DFT results

rhombohedral GaAl2B2P5 (space group R3m, no. 160) | sX-LDA | calculated band-gap energy: 1.09 eV
rhombohedral ordered In0.25Al0.75P0.5As0.5 (space group R3m, no. 160), at 4 GPa | GGA-PBEsol | calculated band-gap energy: 1.08 eV
tetragonal Mg2ScAg3 (space group P4/mmm, no. 123) | HSE12s | calculated band-gap energy: 0.00 eV
monoclinic OsTlOCl4 (space group C2/m, no. 12), +1% biaxial strain in the (100) plane | GGA-PBEsol | calculated band-gap energy: 0.00 eV
trigonal tricalcium diarsenide (Ca3As2) (space group P-3m1, no. 164) | GLLB-SC | calculated band-gap energy: 1.96 eV
triclinic PN2F5 (space group P1, no. 1), at 3 GPa | DD-r2SCANH | calculated band-gap energy: 14.35 eV
Mg2SiO4 (space group I-42d) | TASK | calculated band-gap energy: 7.28 eV; vs experimental value: Mg2SiO4 (forsterite, Pnma): optical gap 7.5 eV (single crystal, onset of absorption, possibly excitonic, band gap may be higher, optical transmission)
monoclinic ordered AlSe0.5S0.5 (space group P2/m, no. 10) | B3PW91 | calculated band-gap energy: 2.74 eV
triclinic ordered Cs0.75Rb0.25AsH (space group P1, no. 1), at 1 GPa | r2SCAN meta-GGA | calculated band-gap energy: 0.88 eV
monoclinic Rb2CaCd2Te4 (space group C2/m, no. 12) | GW (G0W0 from r2SCAN) | calculated band-gap energy: 2.65 eV
monoclinic ordered In0.75Ga0.25Se0.25S0.75 (space group Pm, no. 6), -1% biaxial strain in the (001) plane | HSE06 hybrid DFT | calculated band-gap energy: 2.54 eV
trigonal TaV2SiC4 (space group P3m1, no. 156), +1% biaxial strain in the (10-10) plane | GGA-PBEsol | calculated band-gap energy: 0.00 eV
tetragonal Sr2In2O5 (space group I-42m, no. 121) | HSE06 hybrid DFT | calculated band-gap energy: 2.99 eV
rhombohedral ZrSn2N4 (space group R3m, no. 160) | HSEsol | calculated band-gap energy: 1.95 eV
tetragonal Mg6ZnO7 (space group I4/mmm, no. 139) | HSE06 hybrid DFT | calculated band-gap energy: 4.75 eV
tetragonal HfIr2Ga (space group I4/mmm, no. 139) | HSE06 hybrid DFT | calculated band-gap energy: 0.00 eV
SrZn2P (space group I-4m2), on the lattice of SrAu2P | SCAN+rVV10 | calculated band-gap energy: 0.00 eV
monoclinic Cs3KRb2Au3I3 (space group Cm, no. 8) | CAM-B3LYP | calculated band-gap energy: 6.08 eV
orthorhombic In2GaBAs4 (space group Pmm2, no. 25) | evGW0@r2SCAN | calculated band-gap energy: 0.55 eV
monoclinic Cu2CdSnSSe3 (space group Cm, no. 8), +3% uniaxial strain along [010], other dimensions held | HSE06 hybrid DFT | calculated band-gap energy: 0.71 eV
CdZn3O4 (space group R3m), on the lattice of MgZn3O4 | HSEsol | calculated band-gap energy: 1.57 eV; vs experimental value: CdZn3O4 (alloy, P63mc): band gap 2.46 eV (film, near-band-edge luminescence)
orthorhombic SrInGaSe4 (space group I222, no. 23) | DD-RSH-CAM | calculated band-gap energy: 3.35 eV
tetragonal LiZn2GaPb (space group I-4m2, no. 119) | HISS | calculated band-gap energy: 0.00 eV
InAl2N3 (space group P-3m1), +1% uniaxial strain along [1-100] | B3LYP | calculated band-gap energy: 4.07 eV